Relaxed structures from a DFT study of Ag on As's site in As2Se3 (C2/m)

They can include metastable forms and reference structures, such as a clean host or a free molecule. Learned potentials proposed many of the starting structures, and made any amorphous part.

A periodic cell (AgAs39Se60, charge -1, atomic moments summing to 0.7 μB), relaxed in r2SCAN+rVV10:
100
Lattice="-13.6814 0 -0.0324 -6.0329 9.333 -9.487 -6.0329 -9.333 -9.487" pbc="T T T"
Se -13.87 0.006 -18.645
As -16.203 0.005 -17.676
Se -11.777 -1.877 -16.161
Se -18.662 0.001 -16.24
Se -11.782 1.878 -16.158
Se -22.235 -0.004 -15.857
Se -15.415 -1.859 -15.82
Se -15.413 1.856 -15.822
As -17.64 -1.862 -14.882
As -17.641 1.871 -14.884
As -10.735 -3.698 -14.761
As -10.748 -0.002 -14.781
As -10.738 3.699 -14.766
As -20.947 -1.908 -13.734
As -20.946 1.902 -13.734
As -14.084 -3.737 -13.593
As -14.057 0 -13.564
As -14.078 3.733 -13.587
Se -9.481 -1.89 -12.81
Se -9.482 1.886 -12.796
Se -9.47 -5.621 -12.671
Se -16.302 0.002 -12.664
Se -9.463 5.623 -12.668
Se -16.308 -3.716 -12.648
Se -16.304 3.72 -12.647
Se -19.918 -3.718 -12.268
Se -20.057 0.003 -12.302
Se -19.91 3.714 -12.276
Se -13.072 -5.589 -12.219
Se -13.058 -1.861 -12.205
Se -13.055 1.862 -12.199
Se -13.069 5.591 -12.217
Ag -8.599 0.006 -10.851
As -8.713 -7.464 -10.801
As -15.542 -5.588 -10.792
As -15.531 -1.865 -10.785
As -15.531 1.861 -10.783
As -15.539 5.581 -10.789
As -8.711 7.459 -10.801
As -8.647 -3.707 -10.717
As -8.642 3.707 -10.709
Se -11.046 -7.459 -9.805
Se -17.882 -5.6 -9.833
Se -11.02 -3.706 -9.793
Se -17.877 -1.855 -9.838
Se -10.985 0 -9.759
Se -17.877 1.85 -9.833
Se -11.013 3.702 -9.795
Se -17.879 5.59 -9.831
Se -11.044 7.453 -9.806
Se -14.679 -7.463 -9.172
Se -7.827 -5.586 -9.184
Se -14.684 -3.729 -9.163
Se -14.682 3.733 -9.161
Se -7.821 5.597 -9.182
Se -14.676 7.469 -9.171
Se -7.809 -1.949 -9.111
Se -14.669 0.001 -9.146
Se -7.802 1.967 -9.102
As -17.026 -7.46 -8.19
As -10.179 -5.576 -8.164
As -17.049 -3.716 -8.185
As -10.134 -1.83 -8.184
As -17.018 0.001 -8.18
As -10.126 1.835 -8.185
As -17.05 3.718 -8.179
As -10.175 5.585 -8.163
As -17.026 7.464 -8.192
Se -12.614 -5.595 -6.768
Se -5.799 0.002 -6.755
Se -12.61 5.599 -6.765
Se -5.774 -3.726 -6.719
Se -12.624 -1.861 -6.722
Se -12.619 1.864 -6.722
Se -5.765 3.728 -6.723
Se -16.201 -5.585 -6.355
Se -16.199 5.579 -6.356
Se -9.388 -3.758 -6.268
Se -16.243 -1.869 -6.345
Se -9.351 -0.003 -6.301
Se -16.24 1.861 -6.343
Se -9.384 3.758 -6.265
As -11.62 -3.726 -5.364
As -4.803 -1.875 -5.377
As -11.6 0.005 -5.382
As -4.801 1.88 -5.375
As -11.613 3.733 -5.36
As -14.879 -3.731 -4.117
As -8.048 -1.876 -4.103
As -14.882 -0.002 -4.106
As -8.049 1.873 -4.104
As -14.885 3.727 -4.116
Se -10.277 -1.87 -3.175
Se -3.436 0.002 -3.163
Se -10.279 1.87 -3.176
Se -13.887 -1.867 -2.728
Se -7.053 0.001 -2.725
Se -13.889 1.867 -2.727
As -9.505 -0.005 -1.309
Se -11.85 -0.003 -0.328

A periodic cell (AgAs39Se60, charge +1, atomic moments summing to 0.7 μB), relaxed in r2SCAN+rVV10:
100
Lattice="-13.6814 0 -0.0324 -6.0329 9.333 -9.487 -6.0329 -9.333 -9.487" pbc="T T T"
Se -13.927 0 -18.671
As -16.251 -0.001 -17.719
Se -11.864 -1.869 -16.29
Se -18.722 0.003 -16.26
Se -11.852 1.888 -16.245
Se -15.464 -1.867 -15.868
Se -22.303 0.003 -15.906
Se -15.472 1.854 -15.856
As -10.874 -3.707 -14.907
As -17.694 -1.869 -14.923
As -10.838 0.014 -14.895
As -17.699 1.875 -14.912
As -10.822 3.725 -14.866
As -21.043 1.929 -13.796
As -20.978 -1.917 -13.725
As -14.106 -3.732 -13.619
As -14.109 0.005 -13.607
As -14.116 3.732 -13.625
Se -9.584 1.918 -12.868
Se -9.494 -5.567 -12.665
Se -16.326 -3.701 -12.675
Se -9.493 -1.828 -12.718
Se -16.341 0.011 -12.667
Se -16.34 3.723 -12.678
Se -9.515 5.613 -12.682
Se -19.941 -3.715 -12.281
Se -20.149 0.024 -12.278
Se -19.997 3.714 -12.32
Se -13.105 5.587 -12.254
Se -13.1 -5.59 -12.248
Se -13.094 -1.848 -12.239
Se -13.105 1.857 -12.231
Ag -8.681 -0.007 -10.933
As -8.758 -7.455 -10.836
As -15.559 -5.582 -10.835
As -15.536 -1.856 -10.822
As -15.545 1.869 -10.83
As -8.758 3.721 -10.811
As -15.559 5.595 -10.842
As -8.754 7.457 -10.834
As -8.658 -3.719 -10.708
Se -17.91 -5.579 -9.889
Se -17.898 -1.835 -9.872
Se -17.908 5.581 -9.886
Se -11.083 7.45 -9.851
Se -11.092 -7.453 -9.846
Se -11.04 -3.705 -9.827
Se -10.984 -0.013 -9.845
Se -17.911 1.882 -9.848
Se -11.094 3.704 -9.844
Se -14.713 -7.46 -9.209
Se -7.857 -5.606 -9.193
Se -14.701 -3.718 -9.196
Se -14.681 0.012 -9.182
Se -7.891 1.857 -9.227
Se -14.7 3.738 -9.2
Se -7.875 5.537 -9.235
Se -14.711 7.473 -9.215
Se -7.808 -1.96 -9.081
As -17.056 -7.457 -8.259
As -17.062 -3.713 -8.25
As -17.043 3.73 -8.252
As -17.063 7.476 -8.26
As -10.226 -5.596 -8.212
As -10.143 -1.863 -8.189
As -17.027 0.006 -8.217
As -10.207 1.845 -8.223
As -10.225 5.586 -8.212
Se -12.66 -5.593 -6.809
Se -5.829 -3.714 -6.806
Se -12.66 -1.851 -6.77
Se -5.817 0.025 -6.784
Se -12.669 1.869 -6.75
Se -5.829 3.724 -6.789
Se -12.658 5.602 -6.807
Se -16.251 -5.579 -6.385
Se -16.29 -1.862 -6.378
Se -16.266 1.881 -6.364
Se -9.437 -3.744 -6.315
Se -9.412 0.002 -6.335
Se -9.423 3.744 -6.334
Se -16.279 5.615 -6.345
As -11.676 -3.722 -5.409
As -4.852 -1.873 -5.425
As -11.65 0.004 -5.397
As -4.819 1.888 -5.398
As -11.653 3.734 -5.405
As -14.925 -3.717 -4.149
As -8.075 -1.868 -4.138
As -14.913 0 -4.132
As -8.073 1.874 -4.134
As -14.915 3.728 -4.131
Se -10.307 -1.866 -3.202
Se -3.473 -0.003 -3.19
Se -10.303 1.891 -3.203
Se -13.928 -1.869 -2.754
Se -7.081 0.001 -2.754
Se -13.928 1.865 -2.748
As -9.522 0.002 -1.355
Se -11.878 0.002 -0.383

A periodic cell (AgAs39Se60, charge -4), relaxed in r2SCAN+rVV10:
100
Lattice="-13.6814 0 -0.0324 -6.0329 9.333 -9.487 -6.0329 -9.333 -9.487" pbc="T T T"
Se -13.84 -0.027 -18.732
As -16.12 0.129 -17.562
Se -18.686 -0.014 -16.317
Se -11.778 -1.925 -16.149
Se -11.713 1.799 -16.048
Se -15.331 1.886 -15.982
Se -22.185 -0.027 -15.88
Se -15.365 -1.813 -15.804
As -17.592 -1.824 -14.879
As -10.743 -3.695 -14.754
As -18.291 1.877 -14.785
As -10.649 -0.06 -14.671
As -10.598 3.446 -14.453
As -20.68 1.844 -13.943
As -20.89 -1.942 -13.838
As -14.137 -3.749 -13.659
As -14.103 0.006 -13.571
As -14.183 3.757 -13.621
Se -9.441 -1.893 -12.898
Se -9.835 1.833 -12.765
Se -9.494 -5.635 -12.713
Se -16.354 -3.688 -12.69
Se -16.357 0.016 -12.707
Se -16.401 3.716 -12.656
Se -9.557 5.628 -12.744
Se -19.908 -0.061 -12.493
Se -19.889 -3.741 -12.372
Se -19.996 3.702 -12.384
Se -13.154 -5.612 -12.3
Se -13.083 -1.835 -12.253
Se -13.146 5.588 -12.276
Se -13.226 1.892 -12.13
Ag -8.529 0.006 -10.987
As -15.615 1.856 -10.862
As -8.738 -7.473 -10.835
As -15.579 -1.9 -10.784
As -8.758 3.659 -10.84
As -15.628 5.575 -10.819
As -8.745 7.454 -10.811
As -15.564 -5.546 -10.703
As -8.69 -3.717 -10.701
Se -11.045 -3.63 -9.926
Se -17.935 -1.909 -9.876
Se -18.019 1.852 -9.861
Se -17.956 5.622 -9.886
Se -11.03 -7.464 -9.792
Se -17.949 -5.591 -9.762
Se -11.108 3.73 -9.776
Se -11.084 7.381 -9.822
Se -11.151 0.052 -9.738
Se -7.854 5.565 -9.31
Se -14.701 -7.451 -9.185
Se -7.808 -5.586 -9.226
Se -14.68 -3.727 -9.211
Se -7.894 -1.927 -9.174
Se -7.888 1.954 -9.218
Se -14.769 3.723 -9.192
Se -14.718 7.466 -9.214
Se -14.764 0.015 -9.144
As -10.245 -1.815 -8.357
As -10.239 5.614 -8.263
As -17.105 0.039 -8.234
As -10.191 1.803 -8.248
As -17.144 3.696 -8.232
As -17.068 7.45 -8.192
As -17.096 -7.475 -8.099
As -17.251 -3.708 -8.114
As -10.089 -5.699 -8.031
Se -5.806 -3.603 -6.855
Se -12.672 -5.558 -6.845
Se -5.909 0.073 -6.772
Se -12.557 5.618 -6.766
Se -12.677 -1.878 -6.706
Se -12.641 1.896 -6.671
Se -5.851 3.746 -6.729
Se -16.334 1.871 -6.423
Se -16.226 5.542 -6.409
Se -16.188 -5.624 -6.293
Se -9.402 -3.77 -6.252
Se -16.331 -1.818 -6.329
Se -9.388 -0.009 -6.315
Se -9.345 3.743 -6.195
As -11.655 -3.734 -5.385
As -4.939 -1.858 -5.441
As -11.614 0.007 -5.36
As -4.908 1.898 -5.404
As -11.579 3.732 -5.307
As -15.014 -3.746 -4.25
As -14.965 -0.011 -4.16
As -8.201 1.896 -4.222
As -14.906 3.712 -4.158
As -8.113 -1.847 -4.142
Se -10.353 -1.87 -3.212
Se -3.506 0.02 -3.186
Se -10.394 1.866 -3.222
Se -13.961 -1.874 -2.829
Se -7.139 0 -2.778
Se -13.901 1.851 -2.8
As -9.557 0.022 -1.316
Se -11.902 0.02 -0.3

A periodic cell (AgAs39Se60, charge -2), relaxed in r2SCAN+rVV10:
100
Lattice="-13.6814 0 -0.0324 -6.0329 9.333 -9.487 -6.0329 -9.333 -9.487" pbc="T T T"
Se -13.873 0.003 -18.665
As -16.214 0.005 -17.685
Se -18.654 0.001 -16.258
Se -11.761 -1.869 -16.11
Se -11.758 1.874 -16.107
Se -22.213 -0.003 -15.86
Se -15.422 -1.864 -15.834
Se -15.422 1.86 -15.833
As -17.642 -1.853 -14.879
As -17.643 1.862 -14.88
As -10.682 -3.633 -14.665
As -10.709 -0.001 -14.737
As -10.678 3.64 -14.669
As -20.918 -1.899 -13.762
As -20.917 1.892 -13.762
As -14.113 -3.737 -13.608
As -14.056 -0.004 -13.57
As -14.102 3.732 -13.602
Se -9.469 -1.878 -12.842
Se -9.47 1.877 -12.837
Se -9.486 -5.628 -12.685
Se -16.309 -0.002 -12.694
Se -16.324 3.716 -12.653
Se -9.477 5.631 -12.683
Se -16.333 -3.715 -12.65
Se -19.978 -0.002 -12.409
Se -19.921 -3.719 -12.284
Se -19.913 3.712 -12.29
Se -13.116 -5.595 -12.233
Se -13.076 -1.869 -12.21
Se -13.073 1.866 -12.205
Se -13.11 5.597 -12.229
As -8.731 -7.465 -10.804
As -15.575 -5.575 -10.768
As -15.577 -1.873 -10.777
Ag -8.481 -0.005 -10.766
As -15.572 1.866 -10.775
As -15.571 5.565 -10.767
As -8.731 7.458 -10.804
As -8.644 -3.702 -10.668
As -8.639 3.701 -10.67
Se -17.916 -1.869 -9.859
Se -17.911 1.865 -9.857
Se -11.068 -7.462 -9.805
Se -17.915 -5.61 -9.817
Se -11.043 -3.715 -9.809
Se -11.034 3.714 -9.814
Se -17.911 5.602 -9.817
Se -11.066 7.455 -9.804
Se -11.114 0.003 -9.747
Se -14.697 -7.46 -9.18
Se -7.842 -5.599 -9.175
Se -14.713 -3.726 -9.174
Se -14.709 3.728 -9.172
Se -7.835 5.606 -9.173
Se -14.698 7.463 -9.179
Se -7.843 -1.986 -9.071
Se -14.726 -0.001 -9.13
Se -7.837 1.986 -9.079
As -17.049 -7.461 -8.175
As -10.197 -5.571 -8.155
As -10.209 -1.791 -8.233
As -17.075 0.003 -8.195
As -10.202 1.796 -8.237
As -10.193 5.579 -8.154
As -17.051 7.462 -8.174
As -17.117 -3.717 -8.148
As -17.118 3.72 -8.147
Se -12.621 -5.603 -6.773
Se -5.862 -0.001 -6.772
Se -12.617 5.606 -6.769
Se -5.785 -3.734 -6.706
Se -12.66 -1.869 -6.72
Se -12.653 1.873 -6.72
Se -5.781 3.734 -6.706
Se -16.199 -5.574 -6.364
Se -16.29 -1.853 -6.367
Se -16.288 1.846 -6.364
Se -16.203 5.567 -6.361
Se -9.42 -3.752 -6.269
Se -9.402 -0.003 -6.327
Se -9.415 3.754 -6.259
As -11.644 -3.729 -5.359
As -4.864 -1.877 -5.397
As -11.638 0.004 -5.385
As -4.86 1.88 -5.395
As -11.637 3.735 -5.353
As -14.898 -3.735 -4.123
As -8.091 -1.876 -4.119
As -14.908 -0.003 -4.104
As -8.092 1.872 -4.122
As -14.908 3.731 -4.124
Se -10.312 -1.872 -3.181
Se -10.314 1.87 -3.183
Se -3.453 0.001 -3.147
Se -13.907 -1.864 -2.728
Se -7.096 0 -2.732
Se -13.91 1.862 -2.73
As -9.537 -0.005 -1.312
Se -11.881 -0.004 -0.301

A periodic cell (AgAs39Se60, charge -4), relaxed in r2SCAN+rVV10:
100
Lattice="-13.6814 0 -0.0324 -6.0329 9.333 -9.487 -6.0329 -9.333 -9.487" pbc="T T T"
Se -13.851 0.053 -18.735
As -16.11 -0.137 -17.576
Se -18.677 -0.015 -16.295
Se -11.814 1.997 -16.288
Se -11.717 -1.869 -16.073
Se -15.282 -1.882 -16.013
Se -22.215 -0.003 -15.873
Se -15.382 1.806 -15.818
As -17.607 1.804 -14.879
As -18.186 -1.9 -14.769
As -10.838 3.689 -14.842
As -10.624 -3.553 -14.528
As -10.589 -0.085 -14.527
As -20.556 -1.883 -13.907
As -20.932 1.887 -13.83
As -14.17 -3.787 -13.634
As -14.084 -0.022 -13.565
As -14.112 3.727 -13.633
Se -9.846 -1.83 -12.885
Se -9.46 1.83 -12.863
Se -9.534 -5.598 -12.754
Se -16.373 -3.728 -12.66
Se -16.337 -0.022 -12.703
Se -16.342 3.675 -12.689
Se -9.497 5.617 -12.687
Se -19.898 0.024 -12.457
Se -19.904 3.703 -12.395
Se -13.111 -5.606 -12.292
Se -19.928 -3.727 -12.336
Se -13.07 1.832 -12.25
Se -13.142 5.589 -12.275
Se -13.212 -1.888 -12.115
As -15.585 -1.879 -10.863
Ag -8.523 -0.109 -10.949
As -8.745 7.42 -10.864
As -8.781 -7.478 -10.797
As -15.608 -5.629 -10.793
As -15.578 1.88 -10.781
As -8.694 -3.713 -10.685
As -8.678 3.671 -10.697
As -15.58 5.556 -10.715
Se -17.934 -5.617 -9.881
Se -17.922 1.876 -9.885
Se -11.035 3.61 -9.912
Se -11.102 -7.398 -9.834
Se -17.995 -1.87 -9.848
Se -17.955 5.575 -9.781
Se -11.027 7.423 -9.798
Se -11.098 -3.728 -9.745
Se -11.143 -0.062 -9.713
Se -7.849 -5.566 -9.279
Se -7.794 5.561 -9.251
Se -14.706 -7.501 -9.214
Se -14.746 -3.739 -9.183
Se -7.877 1.896 -9.169
Se -14.686 3.73 -9.209
Se -14.704 7.447 -9.18
Se -7.867 -1.972 -9.122
Se -14.744 -0.021 -9.147
As -10.233 1.794 -8.345
As -10.299 -5.633 -8.205
As -17.112 -3.702 -8.233
As -10.204 -1.812 -8.186
As -17.09 -0.039 -8.242
As -17.186 -7.475 -8.134
As -17.209 3.716 -8.121
As -17.14 7.449 -8.075
As -10.071 5.687 -8.047
Se -12.559 -5.644 -6.771
Se -5.883 -0.058 -6.756
Se -5.791 3.607 -6.837
Se -12.629 5.548 -6.82
Se -5.841 -3.721 -6.731
Se -12.624 -1.881 -6.65
Se -12.642 1.889 -6.691
Se -16.256 -5.566 -6.376
Se -16.308 -1.869 -6.406
Se -9.373 -0.003 -6.295
Se -16.303 1.827 -6.341
Se -16.2 5.588 -6.348
Se -9.366 -3.773 -6.224
Se -9.353 3.767 -6.233
As -4.881 -1.883 -5.399
As -4.899 1.868 -5.422
As -11.604 3.729 -5.353
As -11.554 -3.708 -5.261
As -11.6 0.008 -5.338
As -14.926 -3.743 -4.176
As -8.174 -1.9 -4.191
As -14.958 0.007 -4.163
As -14.969 3.732 -4.203
As -8.102 1.831 -4.137
Se -10.397 -1.894 -3.251
Se -3.5 -0.024 -3.181
Se -10.338 1.871 -3.21
Se -13.907 -1.87 -2.818
Se -7.132 -0.04 -2.769
Se -13.947 1.863 -2.814
As -9.553 -0.008 -1.23
Se -11.93 -0.011 -0.278

A periodic cell (AgAs19Se30, charge -4), relaxed in r2SCAN+rVV10 with forces of up to 0.11 eV/Å left:
50
Lattice="-0.8078 0 9.4708 6.8407 -9.333 0.0162 6.8407 9.333 0.0162" pbc="T T T"
Se 5.096 -5.653 0.228
Se 5.096 5.652 0.23
Se 11.861 0 0.266
Se 5.132 -2.111 0.403
Se 5.129 2.111 0.406
As 2.641 -1.873 1.28
As 2.638 1.874 1.283
As 9.322 -3.692 1.357
As 9.463 0.001 1.399
As 9.322 3.691 1.352
Se 7.059 0 2.73
Se 7.088 -3.729 2.84
Se 7.089 3.729 2.842
Se 7.226 -7.459 2.947
Se 7.229 7.454 2.947
Se 10.226 -1.815 3.162
Se 3.641 0 3.235
Se 10.227 1.813 3.163
Se 3.532 -3.804 3.305
Se 3.525 3.801 3.299
As 7.958 -1.9 4.154
As 7.959 1.901 4.154
As 1.38 -0.002 4.304
As 8.262 -5.767 4.509
As 8.266 5.764 4.511
As 4.688 -1.859 4.997
As 4.688 1.859 4.998
As 4.763 -5.554 5.234
As 4.77 5.558 5.242
As 11.707 -0.001 5.373
Se 2.499 -1.853 6.136
Se 2.498 1.853 6.135
Se 9.404 -3.677 6.241
Se 9.4 3.675 6.242
Se 9.45 -0.002 6.28
Se 5.638 0.001 6.43
Se 5.755 -3.734 6.543
Se 5.752 3.731 6.55
Se 5.785 -7.478 6.713
Se 5.787 7.475 6.715
As 10.214 1.851 8.15
As 10.21 -1.855 8.153
As 3.573 -3.791 8.304
As 3.569 3.789 8.307
Ag 3.972 0 8.402
Se 7.782 -1.934 9.206
Se 7.781 1.933 9.208
Se 7.784 -5.645 9.296
Se 1.059 -0.005 9.291
Se 7.788 5.639 9.292
